* YbAu2Si2 in #139, (100) surface plane, 6.4 Å thick film: HSE06 (remark: doubtful) DOS within ~0.2 eV of EF 0.283 states/eV per atom
* TiIr2In in #123: SOGGA11 DOS within ~0.4 eV of EF 0.435 states/eV per atom
* NiSi, (001) surface slab, approx. thickness 8 Å, Co instead of the outermost Ni: r2SCAN E_vac − EF 4.58 eV
* L12 Ni3Ga: PBEsol calculated energy band gap 0.00 eV [measured: band gap = 0 eV (Cu3Au type, a metal, no gap)]
* Ga2Al3P5 in Cm: HSE06 volume per atom 20.4 Å^3/atom
* ordered PbS0.25Te0.5Se0.25 in #139: HSE06 calculated energy band gap 0.73 eV
* Cs2Zn2STe2 in #12: PET-OMat-S (machine-learned potential) VRH shear modulus G 9.68 GPa, E_VRH 24.32 GPa, isotropic Poisson ratio (VRH) 0.257, polycrystalline P-wave velocity 2.542 km s⁻¹, polycrystalline shear wave velocity 1.455 km s⁻¹, elastic Debye temperature θD 146.4 K
* ordered MgS0.5Se0.5 in #59, (010) surface plane, 10.6 Å thick film: LDA (remark: doubtful: it includes the strain energy of another functional's geometry) surface energy per unit area 0.58 J m⁻²
* ordered Sc3Te0.5Se0.5 in #38: LAK DOS within ~0.4 eV of EF 0.909 states/eV per atom
* BaRhAl6 in P4/mmm: optPBE-vdW DOS within ~0.4 eV of EF 0.396 states/eV per atom
* Ca2CuFeO3S, (100) film, about 8 Å thick, with Mn for the outermost Fe: PBEsol ⟨dNN⟩ 2.069 Å, vertical height h between the lowest and highest atoms 6.153 Å, shortest interatomic distance between a substituted site and the remainder of the film 1.795 Å
* Sr4ZnIn in #123, (110) surface plane, 11.2 Å thick film: HSE06 (remark: doubtful: it includes the strain energy of another functional's geometry) surface energy per unit area 0.43 J m⁻²
* Ca2MgTeS2 in #71: PBEsol direction-averaged hole mass mh (harmonic mean) 0.395 m_0, median optical transition energy 5.401 eV, VRH shear modulus G 33.46 GPa, E_VRH 83.60 GPa, largest normal-mode wavenumber at the simulation cell's Brillouin-zone center 236.3 cm^-1, isotropic Poisson ratio (VRH) 0.249
* Na4InBr5 in I4/m, (100) surface, 14.4 Å film: r²SCAN+rVV10 surface energy per unit area 0.25 J m⁻²
* Mg2Hf2Pt3 in #166: HSE06 DOS within ~0.4 eV of EF 0.358 states/eV per atom
* VRu3Si2 in #123, (110) surface plane, 8.2 Å thick film: MACE-MPA-0 (machine-learned potential) surface energy per unit area 1.98 J m⁻²
* AuInSn in #216, (110) surface plane, 9.3 Å thick film: SCAN+rVV10 (remark: doubtful) E_vac − EF 4.44 eV
* HgZn2S3 in R3m, Al substituting for Zn (site 1 of 2), 1 in 8: PBEsol energy of substitution 0.39 eV
* SrMoGeO5 in #15, V_{O}× (site 1 of 3), 32-atom supercell: HISS calculated widest gap in the density of states around EF 0.486 eV, calculated E_gap (HOMO-LUMO) 0.486 eV, total magnetization of the cell 10 Bohr magnetons, maximum local spin moment 1.844 Bohr magnetons
* ordered Mg0.25Cd0.75Se0.25S0.25Te0.5 in #8: r2SCAN volume per atom 30.2 Å^3/atom
* LaIrSbO6 in #149: r2SCAN DOS within ~0.4 eV of EF 0.396 states/eV per atom, spin polarization near the Fermi level -70.52 %, maximum local spin moment 0.539 Bohr magnetons
* L12 Pt3In in Pm-3m, (111) surface, 4.6 Å film: TM E_vac − EF 4.96 eV
* Ni2CuAl2 in #160, V_{Cu}×, 35-atom host supercell, chemical potentials taken from the elemental phases: PBEsol defect formation enthalpy ΔHf 1.37 eV
* Cs2IrCl4Br2 in #139, (100) surface plane, 7.4 Å thick film: HSE12 maximum local spin moment 0.702 Bohr magnetons
* Ge3Se4 in C2/m, (110) surface, 7.1 Å film: r2SCAN surface energy per unit area 0.16 J m⁻²
* PdAu9Ag2 in #123: PBEsol DOS within ~0.4 eV of EF 0.304 states/eV per atom
* wurtzite-derived Mg2PN3, In_{P}, site fraction 1/8: PBEsol total magnetization of the cell 1.955 Bohr magnetons, maximum local spin moment 0.337 Bohr magnetons
* CsK2AsO4 in #121: HSE06 a 6.394 Å, c-axis lattice parameter 8.033 Å, calculated density 3.540 g cm⁻³, ⟨dNN⟩ 2.128 Å, separation of the closest pair of atoms 1.697 Å
* GaS in #166: HISS calculated widest gap in the density of states around EF 2.719 eV, calculated E_gap (HOMO-LUMO) 2.719 eV [measured: GaS (3-layer polytype, R-3m): band gap = 2.55 eV (film, room-temperature photoluminescence)]
* Sc4IrCo2 in #166, (0001) surface plane, 14.2 Å thick film: HSE06 DOS within ~0.2 eV of EF 0.539 states/eV per atom
* MgHfPt2Sb2 in #122: HISS calculated direct band gap 0.356 eV, direction-averaged hole mass mh (harmonic mean) 0.111 m_0
* Sc3SiSe2 in Immm: HSE06 (remark: doubtful: it includes the strain energy of another functional's geometry) heat of formation -1.53 eV/atom